Simulation summary

PET-OMat-S (machine-learned potential) gives ordered HgS0.5Te0.5 (space group R-3m) a formation energy of 0.05 eV atom⁻¹. r²SCAN gives B2 InY (space group Pm-3m) an electronic density of states near the Fermi level (within about 0.2 eV) of 0.477 states/eV per atom and a ⟨vF⟩ of 4.850 10⁵ m/s. MACE-MPA-0 (machine-learned potential) predicts that Ba2Sn (space group Pnma) (+4.5% uniaxial strain along [001]) has an E(ε) − E(0) of 6.021 meV atom⁻¹ and a σ_uniaxial (tensile > 0) of 0.975 GPa. PET-OMat-S (machine-learned potential) predicts that Ti9Nb (space group P-6m2) (pressure: 10 GPa) has a V/N of 16.2 Å^3/atom. SevenNet-0+D3(BJ) (machine-learned potential) gives YSi2NbO8 (space group I-4) (remark: without LO-TO splitting) a highest Γ-point phonon frequency of 847 cm⁻¹. GGA-PBEsol gives GaIn5N6 (space group P3m1) (uniaxially strained by +1.2% along [0001]) a V/N of 14.9 Å^3/atom. LDA gives tetragonal WO3 (space group P4/nmm) (remark: doubtful) an electron effective mass m* of 0.23 m_0. Experimentally, WO3 (P21/c) has an electron mass of 0.9 m_e (298 K, approximate value). GGA-PBEsol gives a 2D form of PtSSe a theoretical band gap of 1.50 eV. SevenNet-0 (machine-learned potential) predicts that Zn2Ga2O5 (space group P63/mmc) has a V/N of 11.4 Å^3/atom. GGA-PBEsol gives ordered W0.5Mo0.5Co3 (space group P-6m2) (biaxially strained by -1% in the (0001) plane) a unit-cell edge length a of 5.000 angstrom, a lattice constant c of 4.069 angstrom, a density of 11.94 g/cm3, an avg. NN distance rNN of 2.447 angstrom, a min. W–1NN distance of 2.500 angstrom and a maximum first-shell bond length around tungsten of 2.521 angstrom. HSE06@PBE gives zinc-blende ZnS (space group F-43m) (+3.6% shear strain between [001] and [110]) a theoretical band gap of 3.28 eV. Experimentally, unstrained ZnS (zincblende, F-43m) has a band gap of 3.7 eV (300 K). GW (G0W0 from PBEsol) predicts that In3GaSe3S (space group P3m1) (biaxially strained by +1% in the (0001) plane) has a theoretical band gap of 0.83 eV. rVV10 gives alpha-SnS (space group Pnma) (biaxially strained by -2.4% in the (100) plane) a theoretical band gap of 0.56 eV. Measurements on unstrained SnS (Pnma) find a band gap of 1.01 eV (powder, diffuse reflectance spectroscopy). r2SCAN+rVV10 gives TaNb2TiCo8 (space group P3m1) (remark: doubtful) a net magnetic moment μ of 0.96 μB per atom. GGA-PBEsol gives CoNiGe2 (space group Pmm2) (same cell size and shape as CoNiSn2) a net magnetic moment μ of 0.15 μB per atom. rev-vdW-DF2 predicts that CuSn3O4 (space group P4mm) has a formation energy of -1.21 eV atom⁻¹. GGA-PBEsol predicts that BaPbHfZrO6 (space group Pmmm) (biaxially strained by +3% in the (001) plane) has a unit-cell edge length a of 4.277 angstrom, a cell length b of 5.742 angstrom, a lattice constant c of 6.046 angstrom, a density of 7.943 g/cm3, an avg. NN distance rNN of 2.250 angstrom and a min. Pb–1NN distance of 2.871 angstrom. GGA-PBEsol gives delafossite InAgO2 (space group R-3m) a theoretical band gap of 0.26 eV. When it is measured, the band gap is 1.92 eV (α, delafossite). rev-vdW-DF2 gives CsScCl4 (space group P42/nmc) (-2% biaxial strain in the (001) plane) a theoretical min. direct gap of 4.533 eV. SevenNet-l3i5 (machine-learned potential) gives ordered MoS1.75Se0.25 (space group R3m) (remark: without LO-TO splitting) a highest Γ-point phonon frequency of 390 cm⁻¹. GGA-PBEsol predicts that spinel Ge3N4 has a V/N of 10.0 Å^3/atom. PBE+D3(BJ) gives VSnS4 (space group P-3m1) (uniaxially strained by -2% along [1-100]) a V/N of 19.4 Å^3/atom. GGA-PBEsol gives InGa4AlN6 (space group P3m1) (uniaxially strained by -1% along [0001]) a mean ε_trans of 0.223 %. GGA-PBEsol predicts that a 2D form of ordered Sb2S1.5Se1.5 (biaxially strained in plane by +2%) (remark: doubtful) has an ionisation energy of 5.42 eV.